Simulation summary

compound, space group, system, method, remark, result, experimental value
trigonal CrI3, No. 162, "neutral Cr vacancy (VCr), 24-atom supercell", HSE06+D3(BJ), -, calculated largest E_g near the Fermi energy 1.107 eV; calculated energy separation between the highest filled and lowest empty states 0.000 eV; M_tot per cell 12 Bohr magnetons; maximum site-projected spin moment 3.223 Bohr magnetons, "undoped CrI3 (C2/m): optical gap = 1.14 eV (single crystal, 300 K, transmittance and reflectance)"
CaMgIn, P-62m, -, r2SCAN, -, atomic volume 27.4 Å³ per atom, -
BiTaO4, Cm, "(010) surface, 3.9 Å film", TM, doubtful: it includes the strain energy of another functional's geometry, surface formation energy 0.61 J m⁻², -
Hf4TiN4, I4/m, "(001) surface, 9.0 Å film", WC, -, calculated band gap 0.00 eV, -